r2SCAN gives PbNbO3 (Pm-3m, no. 221) (at the lattice parameters of CaNbO3) an electronic density of states near the Fermi level (within about 0.2 eV) of 0.348 states/eV per atom.

r2SCAN+D3(BJ) gives LiO8 (C2/m, no. 12) (-1% (001) biaxial strain) an electronic density of states near the Fermi level (within about 0.2 eV) of 0.325 states/eV per atom.

PBEsol gives CuIn2Sn2 (C2/c, no. 15) (-1% (100) biaxial strain) an electronic density of states near the Fermi level (within about 0.2 eV) of 0.387 states/eV per atom and an avg. in-plane stress (+ = tension) of -1.158 GPa.

WC predicts that a nanosheet of HfReS2Se2 (at the lattice parameters of MoReS2Se2) has an electronic density of states near the Fermi level (within about 0.2 eV) of 0.500 states/eV per atom.

PBEsol gives Sc3Al (P63/mmc) an electronic density of states near the Fermi level (within about 0.2 eV) of 1.503 states/eV per atom.

SCAN predicts that Sr2ZrNbO6 (Pmm2, no. 25) (at the lattice parameters of Sr2ZrPbO6) has an electronic density of states near the Fermi level (within about 0.2 eV) of 0.260 states/eV per atom.

r2SCAN predicts that CrSi2-type WAl2 (P6_222, no. 180) has an electronic density of states near the Fermi level (within about 0.2 eV) of 0.697 states/eV per atom.

SCAN gives Ba2RuNbO6 (Fm-3m, no. 225) an electronic density of states near the Fermi level (within about 0.2 eV) of 0.323 states/eV per atom, a spin polarization near EF of -99.85 % and a maximum local spin moment of 0.779 μB.

PBEsol gives VAu4 (I4/m, no. 87) (remark: not the ground state) an electronic density of states near the Fermi level (within about 0.2 eV) of 1.005 states/eV per atom, a spin polarization near EF of 69.53 % and a maximum local spin moment of 1.882 μB. Experiment gives VAu4 (I4/m) an ordered moment of 1 μB (for V, pulsed-field magnetization).

PBE predicts that CoCuSn2 (P-3m1, no. 164) (-1.6% (11-20) biaxial strain) has an electronic density of states near the Fermi level (within about 0.2 eV) of 0.611 states/eV per atom, a mean Fermi velocity ⟨vF⟩ of 5.660 10⁵ m/s, a strain energy of 4.013 meV/atom and an avg. in-plane stress (+ = tension) of -2.308 GPa.

LDA predicts that B2 RhIn has an electronic density of states near the Fermi level (within about 0.2 eV) of 0.606 states/eV per atom, a mean Fermi velocity ⟨vF⟩ of 3.882 10⁵ m/s, a Drude ħω_p (rms average over x, y and z) of 4.804 eV and a bulk resistivity × MFP, directional mean of 12.11 10⁻¹⁶ Ω m².

SCAN predicts that Ti3Pd3GeSi2 (P-62m, no. 189) has an electronic density of states near the Fermi level (within about 0.2 eV) of 0.487 states/eV per atom.